calcium pyrovanadate in C2/m by r²SCAN+U -> magnetic moment 0.00 Bohr magnetons per atom
beta-tantalum oxynitride by evGW0 from r²SCAN -> minimum direct band gap (evGW0) 3.33 eV [measured: smallest direct gap = 2.67 eV (powder, optical)]
(0001)-oriented Ir3MnDy2 surface in P63/mmc by r2SCAN meta-GGA -> E_surf 1.90 J m⁻²
zirconium germanate in F-43m by HSE06 hybrid DFT -> computed min. direct gap 6.32 eV
HgCs2IBr3 in P21/m by HSEsol -> computed min. direct gap 3.54 eV, computed E_g (with SOC) 3.34 eV, ρ 4.63 g/cm^3, E_compound − E_competing phases 4 meV per atom
Sr2CdAs2 in Cmc21 by r²SCAN+rVV10 -> magnetic moment 0.00 Bohr magnetons per atom
AgMg2AlTe4 in I-42m, neutral Al vacancy by r²SCAN+rVV10 -> ΔM_tot per vacancy 1 μ_B
NpBaO4 in Pbcm by r2SCAN meta-GGA -> cell volume per atom 15.9 Å3/atom
Al2ZnGeN4 in Pc by r2SCAN meta-GGA -> ρ 4.74 g/cm^3, E_compound − E_competing phases 5 meV per atom, cohesive energy E_c 4.94 eV/atom
Ir3Sc5 in P63/mcm by r2SCAN meta-GGA -> ρ 8.72 g/cm^3, E_compound − E_competing phases 42 meV per atom, cohesive energy E_c 6.07 eV/atom, electronic density of states at the Fermi level N(E_F) 0.66 per eV per atom
(1 0 -1)-oriented Sc6GeS5 surface in C2/m by r2SCAN meta-GGA -> E_surf 0.67 J m⁻²
HoGaO3 in Pnma by r2SCAN meta-GGA (remark: 4f moments left out) -> magnetic moment 0.00 Bohr magnetons per atom
Ti4SnC3 in P63/mmc by r²SCAN+rVV10 -> shear modulus μ 141 GPa, Young's modulus of elasticity 339 GPa
Ti5Ni2Zn4 in I4/mmm, (001) surface, slab: large by BEEF-vdW, on RPBE's structures -> BEEF-vdW adsorption energy of CO -0.45 eV
GaTi6Sb in Pm-3 by r2SCAN meta-GGA -> shear modulus μ 57 GPa, Young's modulus of elasticity 148 GPa
(1 1 0)-oriented antifluorite magnesium germanide surface in Fm-3m by the study of adsorption in HSE06 (starting from r²SCAN+rVV10's structures) -> adsorption energy E_ads of O at the HSE06 level -0.29 eV, adsorption energy E_ads of S at the HSE06 level -1.08 eV, E_ads(O) − E_ads(S) (HSE06) 0.795 eV
In2CuAgTe2Se2 in C2, chlorine interstitial by the study of a defect (r²SCAN+rVV10, against HSE06's band edges) -> defect formation energy for a midgap Fermi level, minimized over the allowed atomic chemical potentials 1.72 eV, midgap interstitial formation energy E_form relative to the elemental phase 0.16 eV
Fe3Ta4 in P6/mmm by r²SCAN+rVV10 -> formation energy per atom -0.07 eV/atom
galena (lead sulfide) in Fm-3m by r²SCAN+rVV10 -> ρ 7.56 g/cm^3, E_compound − E_competing phases -355 meV per atom, cohesive energy E_c 3.74 eV/atom [measured: density = 7.6 g/cm³ (rock salt, 300 K), cohesive energy = 137 kcal/mol, or 2.97 eV per atom]
(1 0 -1)-oriented Mn2CuO5 surface in C2/c by r²SCAN+U+rVV10 -> E_surf 1.28 J m⁻²
(0 0 1)-oriented PbTl2Rb2O6 surface in C2/m, on: cation by r2SCAN meta-GGA -> energy change upon CO adsorption on a metal or metalloid ion -0.21 eV, energy change upon H2O adsorption on a metal or metalloid ion -1.11 eV, cation-site adsorption energy of CO relative to that of H2O 0.90 eV
D03 Mg3La, hydrogen interstitial by r2SCAN meta-GGA -> net cell magnetic moment change ΔM for one added H atom 0.00 μ_B
V4As3 in C2/m by r2SCAN meta-GGA -> elongation of the equilibrium morphology 1.11, equilibrium crystal shape (ECS) flatness 1.021, percentage of total facet area from the dominant form in the equilibrium morphology 15 %, average surface energy γ_avg of the Wulff particle 1.42 J m⁻², energy of formation for a particle 5 nanometres in size -0.453 eV/atom, Wulff crystal sphericity 0.94
In5As3Se3 in Cm by HSE06 hybrid DFT -> cell volume per atom 29.6 Å3/atom
SiPN3 in P21 by r²SCAN+rVV10 -> ρ 3.03 g/cm^3, E_compound − E_competing phases 7 meV per atom, cohesive energy E_c 5.41 eV/atom
(3 1 0)-oriented Bi11SbF36 surface in C2 by r2SCAN meta-GGA -> E_surf 0.47 J m⁻²
HgC3NH10I3 in P21/c by G0W0 from r²SCAN (with r²SCAN's spin-orbit coupling added) -> computed minimum direct band gap (G0W0+SOC) 3.85 eV, lowest direct bandgap relative to the fundamental bandgap (one-shot GW with spin-orbit interaction) 0.00 eV
Ba3Fe10SnO20 in C2/m by r2SCAN meta-GGA -> ρ 4.93 g/cm^3, E_compound − E_competing phases 8 meV per atom, cohesive energy E_c 5.32 eV/atom
K4TeO4 in P-1 by r2SCAN meta-GGA -> electron polaron level below the CBM 1.32 eV, E_ST (electron) 0.47 eV, Te-site electron polaron level below the conduction band edge 1.32 eV
lithium chromium titanate in Imma by r²SCAN+U -> shear modulus μ 78 GPa, Young's modulus of elasticity 198 GPa
anti-Th3P4-type La4Sb3 by r2SCAN meta-GGA -> cell volume per atom 32.8 Å3/atom [measured: volume = 31.89 Å³/atom (diffraction)]
Fe4Co3 in R-3m, (10-14) surface by r2SCAN meta-GGA -> workfunction 4.13 eV